{"compound": "AuSiAs", "space_group": "R3m", "method": "MS2", "atomic volume [Å³ per atom]": 22.2}
{"compound": "monoclinic AgCuGa2Te3S", "space_group": "Cm", "method": "DFT (PBEsol)", "lowest q = 0 optical phonon frequency ν_opt (minus sign if imaginary) [cm-1]": 41.59}
{"compound": "monoclinic Li2Pb2S3", "space_group": "C2/m", "method": "GW (G0W0@r²SCAN)", "theoretical VBM–CBM gap [eV]": 1.56}
{"compound": "α-Bi2SeO5", "system": "+0.8% uniaxial strain along [001]", "method": "MACE-MPA-0+D3(BJ) (machine-learned potential)", "E_strain [meV per atom]": 0.288, "σ_uniaxial (tensile > 0) [GPa]": 0.719}
{"compound": "monoclinic PbSiGe2", "space_group": "C2/m", "system": "+3% uniaxial strain along [010], other dimensions held", "method": "HSE06 hybrid DFT", "E_strain [meV per atom]": 8.159, "σ_uniaxial (tensile > 0) [GPa]": 3.254}
{"compound": "monoclinic Te2SeSO8", "space_group": "Cm", "method": "r2SCAN meta-GGA", "remark": "doubtful: the cell and its end members may not have kept one structure", "alloy formation enthalpy from the Ima2 parent compounds TeSO4 and TeSeO4 [meV per atom]": -1.097}
{"compound": "monoclinic Fr2AsOCl3F2", "space_group": "Cm", "method": "r2SCAN meta-GGA", "remark": "doubtful", "hole effective mass (harmonic mean over directions) [mₑ]": 5.763}
{"compound": "NaLi2F3", "space_group": "Immm", "method": "mBEEF", "remark": "doubtful", "hole effective mass (harmonic mean over directions) [mₑ]": 2.533}
{"compound": "orthorhombic DyWO4", "space_group": "Cmmm", "method": "r2SCAN meta-GGA", "formation enthalpy [eV atom⁻¹]": -2.81}
{"compound": "orthorhombic Al4NP2Bi", "space_group": "Pmm2", "method": "DFT (PBEsol)", "remark": "without LO-TO splitting", "highest-frequency Γ mode without LO–TO splitting [cm-1]": 520}
{"compound": "tetragonal Sc2Se", "space_group": "I4/mmm", "method": "HISS", "remark": "without LO-TO splitting", "highest-frequency Γ mode without LO–TO splitting [cm-1]": 329}
{"compound": "Be4TeO3", "space_group": "P-43m", "method": "SCAN+rVV10", "formation enthalpy [eV atom⁻¹]": -1.63}
{"compound": "triclinic Co4SbAs3S4", "space_group": "P1", "method": "MS1", "remark": "doubtful", "hole effective mass (harmonic mean over directions) [mₑ]": 0.447}
{"compound": "hexagonal RbNaS", "space_group": "P-6m2", "method": "r2SCAN meta-GGA", "atomic volume [Å³ per atom]": 29.8, "expt.": "RbNaS (P4/nmm): volume 27.78 Å³/atom (diffraction)"}
{"compound": "tetragonal BePbZnCdS4", "space_group": "I-4", "method": "SCAN", "hole effective mass (harmonic mean over directions) [mₑ]": 0.525}
{"compound": "triclinic Ti2Sn2TeS3Se4", "space_group": "P1", "method": "MACE-MPA-0 (machine-learned potential)", "formation enthalpy [eV atom⁻¹]": -0.57}
{"compound": "tetragonal YZrBi", "space_group": "I4/mmm", "method": "PET-OMAD-S (machine-learned potential)", "atomic volume [Å³ per atom]": 25.6}
{"compound": "trigonal HfZrSnSe6", "space_group": "P312", "system": "-1% biaxial strain in the (0001) plane", "method": "r²SCAN+D3(BJ)", "remark": "without LO-TO splitting", "highest-frequency Γ mode without LO–TO splitting [cm-1]": 247}
{"compound": "Mg4ZnS3Se2", "space_group": "R3m", "system": "+1% biaxial strain in the (0001) plane", "method": "r2SCAN meta-GGA", "theoretical lowest direct band-gap energy E_dir [eV]": 2.764}
{"compound": "tetragonal CsCuC2", "space_group": "P4_2/mmc", "system": "+1.5% uniaxial strain along [110]", "method": "r²SCAN+D3(BJ)", "remark": "without LO-TO splitting", "highest-frequency Γ mode without LO–TO splitting [cm-1]": 1988, "expt.": "unstrained CsCuC2 (P42/mmc): highest zone-centre phonon 1945 cm⁻¹ (powder, Raman)"}
{"compound": "Sr2HgO2Cl2", "space_group": "C2/m", "method": "DFT-LDA", "remark": "doubtful: it includes the strain energy of another functional's geometry", "formation enthalpy [eV atom⁻¹]": -2.31}
{"compound": "orthorhombic NaSnI3", "space_group": "Cmc2_1", "method": "MGGAC", "electron effective mass m* [mₑ]": 0.59}
{"compound": "Mn2CuSi", "space_group": "P4/mmm", "method": "DFT (PBEsol)", "theoretical density [g/cc]": 7.240, "average distance from each atom to its closest neighbor [Å]": 2.528, "lattice parameter a [Å]": 3.616, "cell length c [Å]": 3.534, "mean distance d_avg of the 8 nearest atoms from the Cu site [Å]": 2.528}
{"compound": "monoclinic InSe", "space_group": "C2/m", "system": "+0.75% biaxial strain in the (100) plane", "method": "HSE06+D3", "lattice parameter a [Å]": 11.49, "unit-cell parameter b [Å]": 4.104, "cell length c [Å]": 5.150, "theoretical density [g/cc]": 5.618, "average distance from each atom to its closest neighbor [Å]": 2.667, "min. In–1NN distance [Å]": 2.667, "expt.": "unstrained InSe (phase not stated): density 5.55 g/cm³"}
{"compound": "trigonal Li3Ag2AuAt6", "space_group": "P31m", "method": "r²SCAN+rVV10", "remark": "doubtful: it includes the strain energy of another functional's geometry", "alloy formation enthalpy from the P3m1 parent compounds LiAgAt2 and LiAuAt2 [meV per atom]": 2.336}
{"compound": "tetragonal AgInSn", "space_group": "P4_2/mmc", "method": "r2SCAN meta-GGA", "intrinsic resistivity at 300 K [μΩ-cm]": 14.2}
{"compound": "monoclinic Hf5ZrC2", "space_group": "C2/m", "method": "r2SCAN meta-GGA", "mean nearest-neighbour (NN) distance of zirconium for a coordination number of 2 [Å]": 2.300, "mean nearest-neighbour (NN) distance of hafnium for a coordination number of 2 [Å]": 2.258}
{"compound": "cubic Y3InO", "space_group": "Pm-3m", "system": "on the lattice of Y3AlO", "method": "MS2", "average DOS within approximately ±0.2 eV of the Fermi level [states/eV per atom]": 0.554}
{"compound": "In4Al2AsSb5", "space_group": "P3m1", "system": "-2% biaxial strain in the (0001) plane", "method": "DFT (PBEsol)", "E_strain [meV per atom]": 8.166, "avg. in-plane stress (+ = tension) [GPa]": -2.116}
{"compound": "Sr2RuInO6", "space_group": "Fm-3m", "method": "SevenNet-0 (machine-learned potential)", "remark": "not the ground state", "atomic volume [Å³ per atom]": 13.7}
{"compound": "orthorhombic Cu2SiSe3", "space_group": "Imm2", "system": "at 1 GPa", "method": "optB88-vdW", "atomic volume [Å³ per atom]": 21.8}
{"compound": "monoclinic K4PdPtS4", "space_group": "Cm", "method": "HSE06 hybrid DFT", "atomic volume [Å³ per atom]": 25.1}